DFT results

| crystal | space group | case | method | remark | result | experiment |
|---|---|---|---|---|---|---|
| TaNi2Si2 | I4/mmm | - | WC | without LO-TO splitting | maximum zone-center phonon frequency (no LO-TO splitting) 570 cm^-1 | - |
| ZrTe2 | R-3m | - | HSEsol+SOC | - | calculated band-gap energy 0.0 eV | - |
| LiBa2SbO | P4/mmm | - | MACE-MPA-0 (machine-learned potential) | - | cell volume per atom 28 Å^3/atom | - |
| Mg2AuAs | Fm-3m | - | MACE-MPA-0 (machine-learned potential) | without LO-TO splitting | maximum zone-center phonon frequency (no LO-TO splitting) 203 cm^-1 | - |
| V2MoRu | Fm-3m | - | r²SCAN | - | bulk elastic modulus 259 GPa | - |
| Zn3MoO6 | R3 | - | r²SCAN | - | effective mass of electrons 0.91 m₀ | - |
| MgTi2O4 | Fd-3m | +2% biaxial strain in the (110) plane | LDA+U | - | density of states within about 0.4 eV of the Fermi energy 0.565 states/eV per atom | - |
| monoclinic As2Te3 | - | - | LDA | without LO-TO splitting | maximum zone-center phonon frequency (no LO-TO splitting) 194 cm^-1 | highest zone-centre phonon 200 cm⁻¹ (alpha, monoclinic, powder, 300 K, Raman spectroscopy) |
| CsInTe2 | C2 | - | B3PW91 | - | calculated minimum vertical band gap 2.860 eV | - |
| BaSrAuAg | F-43m | - | r²SCAN | - | ΔEf -0.5 eV/atom | - |
| GaAlNP | R3m | +1% biaxial strain in the (0001) plane, other dimensions held | GGA-PBEsol | - | strain energy 2.242 meV per atom; ⟨σ∥⟩ (tension positive) 2.339 GPa | - |
| NbMoSe3Te | P3m1 | -1% biaxial strain in the (0001) plane | r2SCAN+D3(BJ) | - | wavenumber of the lowest-lying optical phonon at the Brillouin zone centre (negative if imaginary) 23.92 cm^-1 | - |
| Sc6IrRu3Tl2 | I4mm | - | r²SCAN | - | density of states within about 0.4 eV of the Fermi energy 0.383 states/eV per atom; max. Γ phonon freq. (computed cell) 321.9 cm^-1; mixing enthalpy with respect to P4/mmm Sc3Ru2Tl and P4/mmm Sc3Ir2Tl -14.09 meV per atom | - |
| CaPd2Zn2 | I4/mmm | - | OFR2 | - | cell volume per atom 18 Å^3/atom | - |
| BeHgS2 | Cm | +1.5% biaxial strain in the (001) plane, other dimensions held | GGA-PBEsol | doubtful | ⟨ε∞⟩ 7.560; mean long-wavelength refractive index 2.749 | - |
| Zn3SSeTe | Cm | +2.25% shear strain between [001] and [010] | r²SCAN | - | mean nearest-neighbour (NN) spacing 2.408 Å; shortest center-to-vertex distance in the Se coordination polyhedron 2.459 Å; first-shell Se bond distance (max.) 2.478 Å | - |
| AgZnPO4 | I-4 | - | MACE-MPA-0 (machine-learned potential) | - | ΔEf -1.8 eV/atom | - |
| Hf3ZrAu4Al4 | Imm2 | - | r²SCAN | - | calculated band-gap energy 0.0 eV | - |
| CsCdCl3 | P6_3/mmc | - | r²SCAN | - | cell volume per atom 31 Å^3/atom | CsCdCl3 (Pm-3m): volume 28.12 Å³/atom (diffraction) |
| CsNdO2 | R-3m | at 4 GPa | vdW-DF2 | - | wavenumber of the lowest-lying optical phonon at the Brillouin zone centre (negative if imaginary) 53.65 cm^-1 | - |
| H4PbNCl3 | R3 | at 12 GPa | GW (G0W0 from PBE) | - | calculated band-gap energy 4.9 eV | - |
| Na4Ca4As3P | P-43m | - | HSE | - | calculated band-gap energy 2.3 eV | - |
| TiF | R-3m | -2% biaxial strain in the (0001) plane | rVV10 | - | calculated band-gap energy 0.0 eV | - |
| Cd2GeO4 | I-42m | - | r2SCAN+D3(BJ)-ATM | - | ΔEf -1.5 eV/atom | - |